DFT results

Compound	Symmetry	Case	experimental value	Theory	Remark	Volume [Å³ per atom]
CdHgSeTe	R3m	at 1 GPa	-	PBE	-	32.4
CuI	Fm-3m	-	CuI (F-43m): volume = 29.08 Å³/atom (diffraction)	GFN1-xTB (tight binding)	-	24.3
Fe2Au3Ni3	P-4m2	-	-	MACE-MPA-0 (machine-learned potential)	-	14.0
Co3Ag3Sn2	Pmm2	-2% biaxial strain in the (100) plane	-	PBE	-	16.1
MnMoB2	I-4m2	-	-	PBEsol	-	9.2
AgInW2O8	P2/c	-1.6% biaxial strain in the (001) plane	unstrained AgInW2O8 (P2/c): volume = 12.95 Å³/atom (diffraction)	MACE-MPA-0 (machine-learned potential)	-	13.1
MoSi2-type Au2Al	I4/mmm	-	-	EAM (force field)	-	17.4
CoCu2Al2	R3m	-	-	PBE	-	13.2
PtSi	Fm-3m	-	PtSi (Pnma): volume = 14.79 Å³/atom (diffraction)	PBE	-	16.1
Zr3Si3N8	Imm2	-	-	PBE	-	11.9
GeTiO3	P4mm	-	-	PBEsol	-	12.3
SiSn	P3m1	-	-	GFN1-xTB (tight binding)	-	27.5
NbCrCN	P3m1	-	-	PBE	-	9.8
2H delafossite CuInO2	-	-	CuInO2 (R-3m): volume = 13.60 Å³/atom (diffraction)	PET-OMAD-S (machine-learned potential)	-	13.7
AuInO2	R-3m	-2% uniaxial strain along [11-20]	-	PBEsol	-	14.5
Li2GeMoSe6	R-3	-	-	PBEsol	-	19.6
ordered PbS0.5Se0.25Te0.25	Pm	-	-	rev-vdW-DF2	-	29.7
CdSnH3F3	Pmmm	-	-	PBEsol	-	16.7
Sc2InAl3N6	Cm	-	-	r2SCAN	-	10.2
ordered MoS0.75Se0.5Te0.75	Pm	+3% biaxial strain in the (001) plane	-	PET-OMAD-S+D3(BJ) (machine-learned potential)	-	20.2
RuNiSi2	P2_1	+1.6% uniaxial strain along [001]	-	MACE-MPA-0+D3(BJ) (machine-learned potential)	-	11.8
CuHg3	Fm-3m	-	-	LAK	-	27.0
Ba2ZrSnO6	P4/mmm	+3% biaxial strain in the (100) plane	-	rigid-ion Morse (force field)	-	15.1
AgCuS	Cmcm	-	volume = 18.00 Å³/atom (diffraction)	MS2	-	17.7
W2MoN3	P-6m2	-2% biaxial strain in the (0001) plane	-	PBEsol	-	9.8
LiSrNb2O6	Cmmm	-	-	PBE	-	12.7
NbMoV2O8	Pmmm	-1.6% biaxial strain in the (001) plane	-	PBE	-	10.7
CoAgAl6	P-6m2	-	-	RPBE	-	16.5
Sn3GeSi2N8	Pm	at 4 GPa	-	LDA	-	12.7
Ga2S3	R-3c	-	Ga2S3 (Cc): volume = 21.34 Å³/atom (294 K, diffraction)	PBE	-	18.8
low cristobalite (SiO2)	-	-	volume = 14.11 Å³/atom (10 K, diffraction)	PBEsol	doubtful	14.6
ZrNbN2	P-3m1	-	-	r2SCAN	-	11.4